First-principles data

PdNiGeSi (No. 26) was studied in PET-OMat-S (machine-learned potential), where its bulk modulus B equals 138 GPa.
Within PBEsol, the (11-20) face of RbLuOS (No. 160) (slab thickness = 3.7 Å) is found to have an EA of 1.60 eV.
A neutral Co-site vacancy (V_Co) in skutterudite cobalt triphosphide (32-site supercell) was studied in PBEsol, where its density of states within about 0.4 eV of the Fermi energy equals 0.210 states/eV per atom.
Within PBEsol, the (111) face of Al2Ti (No. 225) (slab thickness = 10.7 Å) (remark: doubtful: the cells may differ in a second way, such as a distortion that only some of them made, so their differences needn't come from the stated change) is found to have a surface formation energy of 0.67 J/m2.
Within PBE, the (10-10) face of kagome iron germanide (slab thickness = 14.3 Å) is found to have a computed band gap of 0.00 eV. In the lab, bulk FeGe (hexagonal kagome (CoSn type), P6/mmm) shows a band gap of 0 eV (metallic, no gap).
Within PBE, In2Ga3As5 (No. 160) is found to have an atomic volume of 26.1 Å³/atom.
A (100) surface slab of gallia (Ga2O3) (slab thickness of about 12 Å) was studied in HSE06@PBE, where its ionisation energy equals 8.39 eV.
The (001) face of bismuth disulfide (BiS2) (No. 12) (slab thickness = 13.2 Å) was studied in PBEsol, where its computed band gap equals 1.05 eV. As measured, bulk BiS2 (C2/m) has an optical gap of 1.1 eV (at an unstated temperature, by UV-Vis-NIR spectroscopy).